Compound, Symmetry, System, Theory, Remark, Result, measured
CaLaNiCu, Amm2, -, DFT-r2SCAN, -, density of states N(E) averaged over approximately E_F ± 0.2 eV 0.731 states/eV per atom; average Fermi velocity 3.507 10⁵ m/s, -
YCu2Si2, I4/mmm, -, DFT-PBEsol, -, density of states N(E) averaged over approximately E_F ± 0.2 eV 0.235 states/eV per atom, -
S2Se2VW, P-6m2, -, rVV10, -, density of states N(E) averaged over approximately E_F ± 0.2 eV 0.155 states/eV per atom; spin polarisation of the electronic states near the Fermi level -37.46 %; shear modulus (VRH average) 29.37 GPa; E_Hill 73.90 GPa; elastic stiffness c11 171.5 GPa; elastic stiffness c12 49.52 GPa, -
AgBaCdPd, R3m, -, DFT-r2SCAN, -, "density of states N(E) averaged over approximately E_F ± 0.2 eV 0.421 states/eV per atom; average Fermi velocity 6.277 10⁵ m/s; unscreened plasma energy averaged over polarisation directions 4.567 eV; Drude ħω_p (ab-plane component) 5.165 eV; Drude plasma energy ħω_p along the c axis 3.038 eV; bulk resistivity × MFP, directional mean 18.08 10⁻¹⁶ Ω m²", -
antiperovskite CNi3Zn, -, (001) plane strained biaxially by +1.6%, DFT-r2SCAN, -, density of states N(E) averaged over approximately E_F ± 0.2 eV 0.912 states/eV per atom; strain energy 6.627 meV per atom; ⟨σ_∥⟩ (tension positive) 6.166 GPa, -
D022 TaPd3, I4/mmm, +3% biaxial strain in the (001) plane, DFT-HSE06, -, density of states N(E) averaged over approximately E_F ± 0.2 eV 0.297 states/eV per atom; average Fermi velocity 6.515 10⁵ m/s; strain energy 25.89 meV per atom; ⟨σ_∥⟩ (tension positive) 8.478 GPa, -
SnTe, Pnma, pressurized to 2 GPa, MS1, -, density of states N(E) averaged over approximately E_F ± 0.2 eV 0.045 states/eV per atom, -
Ir2LaZr2, I4/mmm, pressurized to 2 GPa, DFT-r2SCAN, -, density of states N(E) averaged over approximately E_F ± 0.2 eV 0.695 states/eV per atom, -
InSe2V, P-6m2, shear strain of +0.75% between the [0001] and [1-100] directions, DFT-r2SCAN, -, density of states N(E) averaged over approximately E_F ± 0.2 eV 0.553 states/eV per atom; average Fermi velocity 3.576 10⁵ m/s; strain energy 0.050 meV per atom; shearing stress (τ) 0.096 GPa, -
ordered ScTe0.5S0.5, R3m, "under biaxial strain of +2% in the (11-20) plane, other dimensions fixed", vdW-DF, "doubtful: the average over energy may be far from the value at the Fermi level itself, and can even change the other way", density of states N(E) averaged over approximately E_F ± 0.2 eV 0.319 states/eV per atom, -
CoCu2In2, P3m1, -, BLYP, -, density of states N(E) averaged over approximately E_F ± 0.2 eV 0.826 states/eV per atom; spin polarisation of the electronic states near the Fermi level -42.77 %, -
AuCHf2, R3m, -, DFT-HSE06, -, density of states N(E) averaged over approximately E_F ± 0.2 eV 0.812 states/eV per atom; average Fermi velocity 3.106 10⁵ m/s, -
D019 Fe3Sn, P63/mmc, -, SCAN, -, density of states N(E) averaged over approximately E_F ± 0.2 eV 0.576 states/eV per atom; spin polarisation of the electronic states near the Fermi level -30.27 %; largest atomic spin magnetic moment 2.684 μB, "ordered moment 2.2 μB (for Fe, saturation magnetisation)"
CaScB4, P6/mmm, -, BEEF-vdW, -, density of states N(E) averaged over approximately E_F ± 0.2 eV 0.219 states/eV per atom, -
Ag3In2, P-3m1, -, MS1, -, density of states N(E) averaged over approximately E_F ± 0.2 eV 0.257 states/eV per atom, -
alpha-IrV, -, -1.5% uniaxial deformation along [100], DFT-r2SCAN, -, density of states N(E) averaged over approximately E_F ± 0.2 eV 0.470 states/eV per atom; average Fermi velocity 3.201 10⁵ m/s; strain energy 3.190 meV per atom; applied uniaxial stress (σ > 0 for tension) -5.240 GPa, -
Ti4NiGaC2, P-6m2, -, DFT-r2SCAN, -, density of states N(E) averaged over approximately E_F ± 0.2 eV 0.449 states/eV per atom, -
Al2AuZn3, R-3m, -, DFT-r2SCAN, -, "density of states N(E) averaged over approximately E_F ± 0.2 eV 0.318 states/eV per atom; unscreened plasma energy averaged over polarisation directions 8.812 eV; Drude ħω_p (ab-plane component) 8.645 eV; Drude plasma energy ħω_p along the c axis 9.135 eV; bulk resistivity × MFP, directional mean 8.060 10⁻¹⁶ Ω m²; resistivity–mean free path product in the basal plane 8.490 10⁻¹⁶ Ω m²", -
AuC2STi4, P-6m2, -, OFR2, -, density of states N(E) averaged over approximately E_F ± 0.2 eV 0.612 states/eV per atom, -
MoPt4, I4/m, (001) plane strained biaxially by +1%, DFT-HSE06, -, density of states N(E) averaged over approximately E_F ± 0.2 eV 0.635 states/eV per atom; strain energy 3.260 meV per atom; ⟨σ_∥⟩ (tension positive) 3.505 GPa, -
NSc6Sn2, Fm-3m, -, LAK, -, density of states N(E) averaged over approximately E_F ± 0.2 eV 1.090 states/eV per atom, -
AgBaPdSr, Amm2, "under biaxial strain of +2% in the (001) plane, other dimensions fixed", DFT-HSE06, -, density of states N(E) averaged over approximately E_F ± 0.2 eV 0.458 states/eV per atom; average Fermi velocity 5.451 10⁵ m/s; strain energy 5.069 meV per atom; ⟨σ_∥⟩ (tension positive) 1.207 GPa, -
CdSe, Fm-3m, "under biaxial strain of +2.4% in the (110) plane, other dimensions fixed", vdW-DF-cx, -, density of states N(E) averaged over approximately E_F ± 0.2 eV 0.306 states/eV per atom; average Fermi velocity 3.666 10⁵ m/s; strain energy 12.05 meV per atom; ⟨σ_∥⟩ (tension positive) 3.315 GPa, -
MoNiPtTi, Pmmm, constrained to the VMoPtNi lattice, DFT-HSE06, -, density of states N(E) averaged over approximately E_F ± 0.2 eV 0.440 states/eV per atom; spin polarisation of the electronic states near the Fermi level -6.02 %; largest atomic spin magnetic moment 0.499 μB, -
Pt2ScTi, P4/mmm, -, v2-sregTM, -, density of states N(E) averaged over approximately E_F ± 0.2 eV 0.943 states/eV per atom; average Fermi velocity 3.770 10⁵ m/s, -
In2Rh, Fm-3m, -, M06-SX, doubtful, density of states N(E) averaged over approximately E_F ± 0.2 eV 0.369 states/eV per atom, -
Mo2Ru3Ti, P4/mmm, -, HSEsol, -, density of states N(E) averaged over approximately E_F ± 0.2 eV 0.685 states/eV per atom, -
L10 IrTa, -, +1% uniaxial deformation along [100], mBEEF, -, density of states N(E) averaged over approximately E_F ± 0.2 eV 0.686 states/eV per atom; average Fermi velocity 6.715 10⁵ m/s; strain energy 1.699 meV per atom; applied uniaxial stress (σ > 0 for tension) 3.720 GPa, -
Cd2Fe3Si, R-3m, -, mBEEF, -, density of states N(E) averaged over approximately E_F ± 0.2 eV 0.494 states/eV per atom; spin polarisation of the electronic states near the Fermi level -26.45 %; largest atomic spin magnetic moment 2.548 μB, -
CaCu5-type Pt5Sr, -, (10-10) plane strained biaxially by -2.4%, DFT-PBEsol, -, density of states N(E) averaged over approximately E_F ± 0.2 eV 0.564 states/eV per atom; strain energy 22.39 meV per atom; ⟨σ_∥⟩ (tension positive) -8.519 GPa, -
CuNbTaW, P4mm, -, DFT-PBEsol, -, density of states N(E) averaged over approximately E_F ± 0.2 eV 0.872 states/eV per atom; average Fermi velocity 3.202 10⁵ m/s; shear modulus (VRH average) 70.36 GPa; E_Hill 190.5 GPa; elastic stiffness c11 319.1 GPa; elastic stiffness c12 196.8 GPa, -
Nb8Ag, I4/mmm, -1% biaxial strain in the (001) plane, r2SCAN+SOC, -, density of states N(E) averaged over approximately E_F ± 0.2 eV 0.924 states/eV per atom, -